Computed values

[PET-OMAD-S (machine-learned potential)] TiRuTe (F-43m), +4.5% biaxial strain in the (111) plane: strain energy per atom = 39.58 meV/atom, average in-plane stress (σ_xx + σ_yy)/2 (tensile > 0) = 7.972 GPa
[PET-OMat-S (machine-learned potential)] O3 Sc1 Y1 (R-3c, No. 167): V/N = 13 A^3/atom
[DFT-PBEsol] Sr2HfTiO6 (Amm2), +2.4% uniaxial strain along [100], other dimensions held: strain energy per atom = 6.777 meV/atom, uniaxial stress (+ tensile, − compressive) = 7.116 GPa
[DFT (r2SCAN)] C1 Ca2 La1 P1 (P4mm, No. 99), under an applied pressure of 6 GPa: lattice parameter a = 4.727 angstrom, lattice parameter c = 4.920 angstrom, mass density = 3.959 g cm⁻³, mean nearest-neighbor separation = 2.527 angstrom, shortest La–neighbor distance in the first coordination shell = 2.322 angstrom, maximum first-shell bond length around lanthanum = 2.322 angstrom
[r2SCAN+rVV10] calcite-type MnCO3: maximum local spin moment = 4.561 μ_B; vs expt.: ordered moment 5 μB (calcite, for Mn)
[DFT (LDA)] SiGe (P3m1), +1.2% biaxial strain in the (0001) plane: calculated direct band gap = 0.560 eV
[GFN1-xTB (tight binding)] C1 Ge3 Si2 Sn2 (Amm2, No. 38): V/N = 22 A^3/atom
[DFT-PBE] HfZrNb2Si4 (Pmmm), at 9 GPa: DOS near E_F (about ±0.2 eV) = 0.487 states/eV per atom
[DFT-PBE] MgZn2O3 (Imm2): V/N = 12 A^3/atom
[revPBE] rock-salt InP (Fm-3m): DOS near E_F (about ±0.2 eV) = 0.524 states/eV per atom, ⟨v_F⟩ = 7.115 10⁵ m/s
[DFT-PBE] Al1 As1 B2 P2 (P3m1, No. 156): enthalpy of formation = -0.2 eV per atom
[WC] hcp Ru (P63/mmc), at 6 GPa: V/N = 13 A^3/atom; vs expt.: Ru (P63/mmc) at ambient pressure: volume 13.55 Å³/atom (diffraction)
[DFT-PBEsol] YNbO4 (P-4m2) (remark: doubtful): average electron effective mass = 0.59 m_0
[DFT-PBE] Ba1 S1 (Fm-3m, No. 225), with the lattice vectors of PbS: Voigt–Reuss–Hill shear modulus = 30.21 GPa, Hill-averaged Young's modulus = 81.98 GPa, elastic stiffness coefficient c11 = 220.9 GPa, elastic stiffness coefficient c12 = 32.81 GPa, elastic stiffness coefficient c44 = 10.60 GPa
[vdW-DF] O4 Ti1 V1 (Pmn2_1, No. 31): enthalpy of formation = -2.9 eV per atom
[GFN1-xTB (tight binding)] AuCu5Cl6 (P3m1): V/N = 22 A^3/atom